| Crystal | Space group | Theory | V/N [Å3/atom] | measured |
|---|---|---|---|---|
| SiS2 | No. 205 | WC | 15.5 | SiS2 (I-42d): volume 21.34 Å³/atom (diffraction) |
| LiZn13 | Fm-3c | DFT-PBEsol | 15.4 | - |